Computed values

1. tin(IV) hydride (Pban): r²SCAN+rVV10 theoretical band gap 5.07 eV
2. TiZr2TaSi4 (Pmm2): TPSS (remark: doubtful: it includes the strain energy of another functional's geometry) formation energy from the elements -0.53 eV atom⁻¹
3. TiCoNiSi6 (P3m1), under 2.5 GPa: DFT-PBE average volume per atom 14.0 Å³/atom
4. MnCoPt3Pd3 (P-4m2), uniaxial [001] strain of -2.4%: DFT-PBE net magnetization 0.96 μ_B/atom
5. alpha-trisilicon tetranitride, under biaxial strain of +0.5% in the (11-20) plane: DFT-PBEsol average volume per atom 10.6 Å³/atom; vs expt.: unstrained Si3N4 (P31c): volume = 10.49 Å³/atom (diffraction)
6. CsO (Immm), on the lattice of RbO: DFT-PBE (remark: without LO-TO splitting) highest-frequency Γ mode without LO–TO splitting 838 cm⁻¹; vs expt.: unstrained CsO (Immm): highest zone-centre phonon = 742.5 cm⁻¹ (powder, Raman)
7. nickel monosilicide (Pmmn): DFT-PBE average volume per atom 11.7 Å³/atom; vs expt.: NiSi (Pnma): volume = 12.09 Å³/atom (diffraction)
8. TaNbV2O10 (P4), uniaxial [001] strain of +1.6%: DFT-PBEsol theoretical band gap 1.68 eV